With DFT (PBEsol), we obtain for tetragonal Al4NP2Sb (P-4m2, No. 115) (-1.6% biaxial strain in the (110) plane) a cell volume per atom of 18.6 Å³ per atom.
With PET-OMAD-S (machine-learned potential), we obtain for monoclinic Y6P3Te2S (C2/m, No. 12) a cell volume per atom of 23.6 Å³ per atom.
Calculations on cubic TiWZn4 (F-43m, No. 216) with r2SCAN meta-GGA yield a cell volume per atom of 14.0 Å³ per atom.
With MACE-MPA-0 (machine-learned potential), we obtain for Cu3Ag3O2 (P1) a polycrystalline transverse sound velocity of 1.781 km s⁻¹ and a θD from the mean sound velocity of 251.8 K.
With r2SCAN meta-GGA, we obtain for monoclinic Ba2MgIn3 (Cm, No. 8) (-1.5% biaxial strain in the (001) plane) (remark: without LO-TO splitting) a highest-frequency Γ mode without LO–TO splitting of 220 cm⁻¹.
With PBEsol+D3(BJ), we obtain for tetragonal MgAs2 (I4_122, No. 98) a CBM effective mass of 0.13 m₀.
Calculations on monoclinic ordered AgBSe0.5Te1.5 (C2, No. 5) (+3% biaxial strain in the (001) plane) with r2SCAN meta-GGA yield a unit-cell parameter a of 11.74 Å, a length of lattice vector b of 6.337 Å, a c-axis length of 5.845 Å, a theoretical density of 6.180 g/cm3, a mean NN distance of 2.339 Å and a shortest center-to-vertex distance in the B coordination polyhedron of 2.108 Å.
Calculations on Ba2VS2Se2 (I4/mmm) with DFT (PBEsol) yield a net magnetization of 0.11 μB/atom.
With HSE06 hybrid DFT, we obtain for trigonal Te (P3_121, No. 152) (at 1.5 GPa) a cell volume per atom of 33.0 Å³ per atom. In the lab, Te (P3121) at ambient pressure shows a volume of 33.94 Å³/atom (diffraction).
Calculations on tetragonal La2Ru4ZnSi3 (P-4m2, No. 115) with MS1 yield a density of electronic states g(E) within roughly 0.2 eV on either side of the Fermi level of 0.428 states/eV per atom.
With SG4, we obtain for Sn4GeSi3 (Cm) a cell volume per atom of 27.1 Å³ per atom.
Calculations on trigonal ordered Mg0.5Hg0.5S0.25Se0.75 (P3m1, No. 156) with HSE06 hybrid DFT yield a calculated VBM–CBM gap of 0.96 eV.
With r2SCAN meta-GGA, we obtain for CaCdCu4O6 (Pmm2) (+3% biaxial strain in the (100) plane, other dimensions held) a density of electronic states g(E) within roughly 0.4 eV on either side of the Fermi level of 0.296 states/eV per atom and an average in-plane stress (tensile positive) of 4.353 GPa.
With r2SCAN meta-GGA, we obtain for monoclinic ordered Ge0.625Si0.375 (Pm, No. 6) a cell volume per atom of 21.7 Å³ per atom.
Calculations on orthorhombic ordered ScP0.25Sb0.75 (Cmmm, No. 65) with DFT (PBEsol) yield a θD from the mean sound velocity of 329.2 K.
Calculations on tetragonal AuIn2 (I4/mcm, No. 140) with DFT (PBEsol) yield an ab-plane electron-phonon resistivity at 300 K of 13.08 uOhm cm, a 300 K lattice-scattering resistivity along c of 16.90 uOhm cm, an electron-phonon coupling constant λ of 0.632 and an electron mean free path at 300 K of 8.833 nm. In the lab, AuIn2 (Fm-3m) shows a resistivity of 8 μΩ cm (295 K, quoted from Jan et al.) and a resistivity of 6.3 μΩ cm (273 K).
With HSE06 hybrid DFT, we obtain for Hf2TaNi (P4/mmm) a density of electronic states g(E) within roughly 0.2 eV on either side of the Fermi level of 0.475 states/eV per atom and a mean carrier speed at the Fermi energy of 3.809 10⁵ m/s.
With DFT (PBEsol), we obtain for Eu2O2Se (P-3m1) (-1% uniaxial strain along [11-20]) a cell volume per atom of 17.9 Å³ per atom.
With MACE-MPA-0 (machine-learned potential), we obtain for rhombohedral AlB3As4 (R3m, No. 160) (remark: without LO-TO splitting) a highest-frequency Γ mode without LO–TO splitting of 499 cm⁻¹.
With HSE06+BSE, we obtain for tetragonal HfSiO4 (P-42_1m, No. 113) a lowest direct exciton binding energy of 0.706 eV and a n at 589 nm including e–h interaction of 2.009.
With SCAN+rVV10, we obtain for K2BaMnBr6 (P-3m1) (remark: doubtful: it includes the strain energy of another functional's geometry) an E_f of -1.96 eV/atom.
Calculations on monoclinic KRbNa2ZrTe4 (P2, No. 3) with r2SCAN meta-GGA (remark: without LO-TO splitting) yield a highest-frequency Γ mode without LO–TO splitting of 244 cm⁻¹.
Calculations on monoclinic VTi3Si2Ge2 (Pm, No. 6) with r2SCAN+D3(BJ) yield a cell volume per atom of 14.7 Å³ per atom.
With DFT (PBEsol), we obtain for rhombohedral LiScSn2O6 (R3, No. 146) a lowest zone-center optical phonon frequency (negative if imaginary) of 166.7 cm⁻¹.
With GFN1-xTB (tight binding), we obtain for Si3C (Imm2) a density of electronic states g(E) within roughly 0.2 eV on either side of the Fermi level of 0.240 states/eV per atom.
Calculations on 1T-TiS2 (+1% uniaxial strain along [11-20]) with rVV10 yield a cell volume per atom of 19.6 Å³ per atom. Experimentally, unstrained TiS2 (P-3m1) has a volume of 18.96 Å³/atom (diffraction).
With DFT-LDA, we obtain for tetragonal Mg2AgGaTe4 (I-42m, No. 121) an E_f of -0.51 eV/atom.
With mBJ, we obtain for tetragonal ordered Rb0.5Li0.5Cl (P4/nmm, No. 129) a calculated min. direct gap of 7.864 eV.
With r2SCAN meta-GGA, we obtain for orthorhombic Na2CdBr4 (Cmmm, No. 65) a CBM effective mass of 0.39 m₀.
Calculations on tetragonal YSc2InN4 (P-42m, No. 111) with mTASK (remark: doubtful) yield a hole eff. mass (directional harmonic avg.) of 2.777 m₀.
Calculations on tetragonal AgAlSe2 (P-4m2, No. 115) (+1.5% biaxial strain in the (001) plane, other dimensions held) with DFT (PBEsol) yield an energy relative to the unstrained structure of 4.139 meV per atom and an average in-plane stress (tensile positive) of 1.812 GPa.
Calculations on triclinic LaNiO4 (P-1, No. 2) (-2% uniaxial strain along [001]) with PET-OMat-S (machine-learned potential) yield an energy relative to the unstrained structure of 1.454 meV per atom and a uniaxial tensile stress (negative in compression) of -1.806 GPa.